Pt5S4Se6 (P1), neutral Pt vacancy (site 2 of 5), 30-atom cell by optB88-vdW → electronic DOS in a window of about ±0.4 eV centered on the Fermi energy 0.328 states/eV per atom
CNTaZr (P3m1) by MACE-MPA-0 (machine-learned potential) (remark: without LO-TO splitting) → highest-frequency Γ mode without LO–TO splitting 642 cm-1
Ir2P (Fm-3m), As substituting for P, 1 in 8 by PET-OMAD-S (machine-learned potential) → energy of substitution 1.63 eV
In2S5Zn2 (P63mc) by PBE+D3(BJ) → atomic volume 21.8 Å³/atom [observed: In2S5Zn2 (R3m): volume 22.00 Å³/atom (diffraction)]
SnSiS2Se2 (Pm) by r2SCAN+D3(BJ) (remark: doubtful: it includes the strain energy of another functional's geometry) → formation energy from the elements -0.46 eV per atom
L12 Co3Nb, Zr incorporated on the Nb sublattice (ZrNb), site fraction 1/8 by PBEsol → electronic DOS in a window of about ±0.4 eV centered on the Fermi energy 1.102 states/eV per atom
TaWS2Se2 (P3m1) by PBE+rVV10L → electronic DOS in a window of about ±0.4 eV centered on the Fermi energy 0.351 states/eV per atom
NaLi3InVO6 (P1) by PBEsol (remark: doubtful) → electron effective mass m* 4.28 m_0